First-principles data

We ran hybrid DFT (HSE06) on Co3 Mo1 Ru6 (No. 156) (remark: doubtful) and found that its formation energy from the elements is 0.08 eV atom⁻¹.
We ran HSE12s on a thin film exposing the (100) face of Au1 Ba1 Ni1 Sn2 (thickness ≈ 9 Å, indices referred to the ordered cell, Ge substituted for the outermost Sn) and found that its E_vac − E_F is 3.76 eV.
When neutral Va_Mo (next to 5 Se and 1 Te) in Mo2 Se7 Ta2 Te1 (No. 6) (supercell size: 24 atoms) is calculated with r2SCAN+D3(BJ), the average outward breathing displacement of the defect's nearest neighbours is 0.096 Å and the max. displacement of host atoms is 0.594 Å.
We ran rVV10 on VTaCSe2 (P3m1) and found that its elastic stiffness c33 is 71.69 GPa, its elastic stiffness c44 is 17.23 GPa and its VRH Poisson's ratio is 0.242.
We ran hybrid DFT (HSE06) on the (110) face of Pd1 Zn2 Zr3 (No. 123) (slab thickness = 9.4 Å) (remark: doubtful: it includes the strain energy of another functional's geometry) and found that its surface energy per unit area is 1.73 J/m2.
We ran PET-OMat-S (machine-learned potential) on Ir2 Ta5 Zr1 (No. 115) and found that its formation energy from the elements is -0.46 eV atom⁻¹.
We ran r2SCAN+D3(BJ) on a 2D sheet of Pt2 S6 Zr1 (No. 12) (1-layer slab) and found that its valence band maximum below the vacuum level is 6.35 eV.
We ran DFT (r2SCAN) on Na_Nb in cubic perovskite BaNbO₃ (No. 221) (substituted fraction x = 1/8) and found that its cell length a is 4.119 Å, its ⟨d_NN⟩ (dopant site, 6-fold coordination) is 2.219 Å and its change in average atomic volume is 1.378 %.
When the (11-20) surface of Mn2SnF6 (P-31m) (5.5 Å film) is calculated with HSE03, the magnetization M is 1.11 μB/atom.
When the (101) face of Sb1 Sc2 (No. 129) (slab thickness = 3.7 Å) is calculated with SOGGA, the theoretical band gap E_g is 0.00 eV.
When Ag1 Mg4 Pd1 Pt2 (No. 166) is calculated with hybrid DFT (HSE06), the density of states N(E) averaged over approximately E_F ± 0.2 eV is 0.282 states/eV per atom.
We ran DFT (r2SCAN) on In_Sn in Ba2 Ga5 Sn1 Sr3 (No. 187) (substituted fraction x = 1/4) and found that its cell length a is 5.869 Å, its cell parameter along the c axis is 10.71 Å, its ⟨d_NN⟩ (dopant site, 5-fold coordination) is 3.460 Å and its change in average atomic volume is 0.419 %.
We ran hybrid DFT (HSE06) on the (112̄0) face of barium hydride nitride (No. 164) (slab thickness = 3.9 Å) and found that its theoretical lowest direct bandgap is 1.278 eV.
When Ru_Nb in WC-type niobium(III) nitride (No. 187) (substituted fraction x = 1/18) is calculated with hybrid DFT (HSE06), the density of states N(E) averaged over approximately E_F ± 0.4 eV is 0.080 states/eV per atom.
We ran hybrid DFT (HSE06) on the (100) face of Ge1 Hg1 K2 Se4 (No. 121) (slab thickness = 15.9 Å) and found that its EA is 3.50 eV.
When a thin film exposing the (110) face of Ag1 Pd2 Sb1 (thickness ≈ 9 Å, indices referred to the ordered cell, Au substituted for the outermost Ag) is calculated with BLYP, the E_vac − E_F is 4.49 eV.
We ran PBEsol+D3(BJ) on neutral Oᵢ in As4 Ga1 In7 P4 (No. 25) (32-atom host supercell, chemical potentials taken from the elemental phases) (remark: doubtful: it includes the strain energy of another functional's geometry) and found that its E_f is -1.66 eV.
When Bi substituting for Sb in Pt5SnSb (P4/mmm) (1 in 4) is calculated with DFT (r2SCAN), the cell length a is 4.011 Å, the cell parameter along the c axis is 7.733 Å, the ⟨d_NN⟩ (dopant site, 8-fold coordination) is 2.770 Å and the change in average atomic volume is 1.040 %.
We ran BEEF-vdW on the (112̄0) face of Ac1 Se2 Tl1 (No. 166) (slab thickness = 13.5 Å) (remark: doubtful: it includes the strain energy of another functional's geometry) and found that its surface energy per unit area is 0.58 J/m2.
We ran revTPSS on the (112̄0) face of Ag1 Br3 (No. 166) (slab thickness = 12.5 Å) and found that its EA is 5.57 eV.
When the (001) face of O1 Ti2 Zn1 (No. 63) (slab thickness = 4.1 Å) is calculated with DFT (LDA), the theoretical band gap E_g is 0.00 eV.
When Ta2Co (I4/mcm) is calculated with MACE-MPA-0 (machine-learned potential), the V/N is 15.6 A^3/atom. In the lab, it shows a volume of 15.49 Å³/atom (diffraction).
We ran rVV10 on neutral Va_S (next to 3 Mo) in Mo1 S2 Te2 Zr1 (No. 156) (supercell size: 24 atoms) and found that its density of states N(E) averaged over approximately E_F ± 0.4 eV is 0.625 states/eV per atom.
We ran DFT (r2SCAN) on neutral Va_C (next to 6 Mo) in Al2 C2 Mo3 Nb1 (No. 156) (32-atom host supercell, chemical potentials taken from the elemental phases) and found that its E_f is 0.35 eV.